anti-La2O3-type Mg₃Sb₂ (at 2 GPa) was studied in GGA-PBEsol (remark: doubtful), where its in-plane (⊥ c) coefficient of linear thermal expansion at 300 K equals 13.39 ×10⁻⁶ K⁻¹ and its c-axis coefficient of thermal expansion (CTE) at 300 K equals 15.50 ×10⁻⁶ K⁻¹. In the lab, Mg3Sb2 (trigonal, CaAl2Si2-type, P-3m1) at ambient pressure shows a linear thermal expansion coefficient of 18.8 10⁻⁶/K (in the basal plane, 299 to 770 K, multi-temperature synchrotron powder XRD) and a linear thermal expansion coefficient of 24.2 10⁻⁶/K (along c, 299 to 770 K, multi-temperature synchrotron powder XRD).

cooperite (platinum monosulfide) (at 7.5 GPa) was studied in GGA-PBEsol (remark: doubtful), where its in-plane (⊥ c) coefficient of linear thermal expansion at 300 K equals 0.521 ×10⁻⁶ K⁻¹.

cuprous bromide [P6₃mc] was studied in GGA-PBEsol (remark: doubtful), where its in-plane (⊥ c) coefficient of linear thermal expansion at 300 K equals 11.27 ×10⁻⁶ K⁻¹. As measured, CuBr (F-43m) has a linear thermal expansion coefficient of 19 10⁻⁶/K (293 to 423 K).